DFT results

| Compound | Space group | measured | Functional | Average volume per atom [Å³ per atom] |
|---|---|---|---|---|
| K5NbO4Cl2 | Amm2 | - | r2SCAN | 23.1 |
| Ca2MgRh2 | P4/mbm | - | r2SCAN | 21.2 |
| Rb2LiLuCl6 | Fm-3m | - | r2SCAN+rVV10 | 26.2 |
| Ca3MgIn3 | C2/m | - | r2SCAN | 29.9 |
| YbSc2Bi | Cmcm | - | r2SCAN+rVV10 | 26.9 |
| Cu2SnF8 | C2/m | - | r2SCAN | 12.4 |
| Sc5Ir2In4 | Pbam | - | r2SCAN | 20.5 |
| Sc8Ag2Zn | C2/m | - | r2SCAN | 22.0 |
| anti-ThCr2Si2-type Er2BiO2 | I4/mmm | - | r2SCAN | 19.5 |
| Sr2Sc2Ge2O | I4/mmm | - | r2SCAN | 22.6 |
| Li2LaIrH8 | P-3 | - | r2SCAN | 9.4 |
| TbPO4 | P21/c | TbPO4 (I41/amd): volume 12.13 Å³/atom (diffraction) | r2SCAN | 11.4 |
| NbBrCl3 | C2/m | - | r2SCAN+rVV10 | 25.6 |
| KNaRe2O8 | C2/m | - | r2SCAN | 16.6 |
| SrRhO3 | I4/mcm | - | r2SCAN | 12.1 |
| PdAg12Au3 | P4/mmm | - | r2SCAN | 17.1 |